Calculated properties

Sc4TiN5 (space group I4/m), spin-orbit: if heavy by phonons alone in r²SCAN, at 300 K => r2SCAN electron-phonon resistivity at 300 K, SOC-corrected where applicable 21.19 μΩ cm, electronic mean free path ℓ at T = 300 K from r²SCAN, with any spin–orbit coupling correction included 10.1 nm
CoSb(PO$_4$)$_2$ (space group P$\bar{1}$, no. 2) by r²SCAN+U+rVV10 => calculated E$_g$^dir 2.36 eV
ordered Mg$_{0.5}$Cd$_{0.5}$GeP$_2$ (space group I$\bar{4}$, no. 82) by r²SCAN, on the structure from r²SCANh => electronic contribution to the dielectric constant (r2SCAN) 9.46
Pt$_4$B$_3$ (space group C2/c, no. 15) by r2SCAN => volume 12.6 Å^3/atom
BeSiSb$_2$ (space group I$\bar{4}$2d, no. 122) by a model fitted to full electron-phonon transport (PBEsol, on bands fitted to HSE06's, with spin-orbit coupling) => highest direction-averaged hole power factor (PF), modeled by a fit to full matrix elements 49 μW/(cm K²), maximum n-type power factor (direction-averaged, from a model fitted to full matrix elements) 23 μW/(cm K²)
MgZn$_2$Se$_3$ (space group Cmc2$_1$, no. 36), (1 0 0) facet by r2SCAN => surface energy γ 0.37 J m-2
Sc$_6$SbO$_{12}$ (space group R$\bar{3}$, no. 148) by r2SCAN => mass density 4.47 g/cm³, decomposition energy ΔE$_d$ (compound minus competing phases) 52 meV/atom, E$_{coh}$ 6.48 eV/atom, DOS at the Fermi level 0.41 per eV per atom
Ag2ZnGeS4 (space group Pc) by HSE06 => net spin moment 0.00 Bohr magnetons per atom
BaSrLuBiO$_6$ (space group P2$_1$, no. 4), temperature: 300 by r2SCAN => κ$_L$ along the highest-κ direction at 300 K (r2SCAN, BTE) 2.82 W/(m·K), isotropic average of the lattice thermal conductivity tensor at 300 K without isotopic disorder (phonon Boltzmann equation, r2SCAN meta-GGA) 2.69 W/(m·K), four-phonon contribution to the total scattering rate of heat-carrying phonons at 300 K (BTE, r2SCAN) 10.8 %, phonon MFP at 50% of cumulative κ$_L$ at 300 K from the Boltzmann transport equation with r2SCAN 25.6 nm, lattice thermal conductivity κ$_a$ at 300 K from r2SCAN BTE calculations 2.69 W/(m·K), b-axis κ$_l$ at T = 300 K obtained by solving the BTE with the r²SCAN functional 2.82 W/(m·K)
Cs$_2$MnSnTe$_4$ (space group Fddd, no. 70) by r²SCAN+rVV10 => modulus of elasticity in shear 6 GPa, Young's modulus 16 GPa
ordered Cd$_{0.2}$Zn$_{0.8}$Se$_{0.8}$S$_{0.2}$ (space group R3m, no. 160), (11$\bar{2}$0) facet by r²SCAN+rVV10 => surface energy γ 0.55 J m-2
HfRuGa (space group P-62m), (10-11) surface by PBEsol => surface energy γ 2.31 J m-2
chalcopyrite MgSnAs2 (space group I-42d) by derived from AMSET without the carriers' screening of phonons (r²SCAN's bands fitted to HSE06's, with spin-orbit coupling), and from the phonons' Boltzmann equation (r²SCAN+rVV10) => ZT_max (p-type, T = 900 K, κ$_{ph}$ scaled from 300 K) 0.51
cubic GaP by r²SCANh => volume 20.2 Å^3/atom [measured: volume 20.24 Å³/atom (diffraction)]
Mg2Ge3O8 (space group C2/m) by HSE06, on the structure from r²SCAN => HSE06 electronic dielectric constant 3.20
Ni$_2$GaAl$_2$ (space group P$\bar{3}$m1, no. 164), (11$\bar{2}$0) facet, without spin polarization by PBEsol => vacuum work function 4.80 eV
MgCu$_2$ (space group P6$_3$/mmc, no. 194), (11$\bar{2}$2) facet by r2SCAN => vacuum work function 4.05 eV
YRuB$_2$ (space group Pnma, no. 62) by anisotropic Eliashberg theory in PBEsol => anisotropic Eliashberg T$_c$ 18.3 K [measured: superconducting temperature 7.8 K (roughly, by magnetic susceptibility, on a polycrystal)]
YAu$_2$Al (space group P6$_3$/mmc, no. 194) by r2SCAN => bulk elastic modulus 113 GPa
laitakarite (Bi4Se3) (space group R-3m) by r²SCAN+rVV10 => spectral width of the hyperbolic region 0.00 eV, C*$_{ab}$ 6, L* value 78, red–green coordinate a* -1, b* -5, planar-surface α$_s$ 48 %
Sr3Sn2O7 (space group Cmc21), temperature: 300 by Boltzmann equation in the hybrid HSE06 => mean phonon thermal conductivity at 300 K from Boltzmann transport with the HSE06 hybrid functional 2.76 W/(m·K), lattice thermal conductivity along the least conductive direction at 300 K (BTE, HSE06) 2.41 W/(m·K), ratio of largest to smallest principal lattice thermal conductivity at 300 K from the phonon Boltzmann equation at the HSE06 level 1.28, average fractional linewidth Γ/ω at T = 300 K from the HSE06 phonon BTE 3.54 %, coherence fraction κ$_C$/κ$_L$ at 300 K (HSE06, BTE) 20.36 %
CaNi$_2$Ge$_2$ (space group I4/mmm, no. 139) by PBEsol => ΔE$_f$ -0.59 eV/atom
CaNi$_2$Cu$_3$ (space group P6/mmm, no. 191) by r2SCAN => volume 14.0 Å^3/atom
Na$_4$TeO$_5$ (space group P$\bar{1}$, no. 2) by HSE06 => calculated E$_g$^dir 4.16 eV
LiSc$_2$Pt$_2$ (space group P4/mbm, no. 127) by r2SCAN => modulus of elasticity in shear 27 GPa, Young's modulus 75 GPa
Cu$_2$TiSe$_3$ (space group C2/m, no. 12) by HSE06 => calculated E$_g$^dir 1.19 eV, mass density 5.79 g/cm³, decomposition energy ΔE$_d$ (compound minus competing phases) 22 meV/atom
defect chalcopyrite ZnGa$_2$Se$_4$ by a fit to the RPA's screening (on r²SCAN's bands) => inverse screening radius 1.21 Å⁻¹
rock-salt NaBr (space group Fm$\bar{3}$m, no. 225) by r²SCAN+rVV10 => net spin moment 0.00 Bohr magnetons per atom
ZrMnFe (space group Amm2, no. 38), j: 1.1, double counting: fixed, bands: r2scan, kelvin: 600, wavelength: 5000 by r²SCAN+DMFT at 600 K with J = 1.1 eV and a fixed double counting => paramagnetic gap from the DMFT optics calculation 0.0 eV, 5000 nm optical reflectivity within DMFT 82 %, DMFT-calculated linear absorption coefficient for 5000 nm light 25.3 per μm, ratio of DMFT to DFT optical spectral weight up to 0.5 eV 84 %, α$_{sol}$ (flat metal surface, DMFT) 35 %, light transmittance τ$_v$ (metal film, thickness 10 nm, DMFT) 17 %
BaHo$_2$NiO$_5$ (space group Immm, no. 71), temperature: 300 by r²SCAN+U => four-phonon contribution to the total scattering rate of heat-carrying phonons at 300 K (BTE, r2SCAN+U) 10.2 %, thermal-conductivity-weighted median phonon mean free path Λ$_{50}$ at 300 K (Boltzmann transport, r2SCAN with Hubbard U) 10.7 nm
Ga3BN4 (space group Cm), start: r²SCAN, carriers: holes by G0W0 from r²SCAN => single-shot GW effective mass of holes in the lightest direction 0.35 mₑ, maximum directional hole effective mass (G₀W₀) 2.29 mₑ, assured hole density-of-states effective mass (G0W0) 1.15 mₑ, hole Fermi-surface complexity factor from one-shot GW 1.8, assured hole complexity factor (G0W0) 1.8
spinel CuCr$_2$Se$_4$ by r2SCAN => mass density 5.75 g/cm³, decomposition energy ΔE$_d$ (compound minus competing phases) -39 meV/atom, E$_{coh}$ 3.71 eV/atom, DOS at the Fermi level 0.34 per eV per atom [measured: density 5.818 g/cm³ (spinel, ceramic, X-ray density)]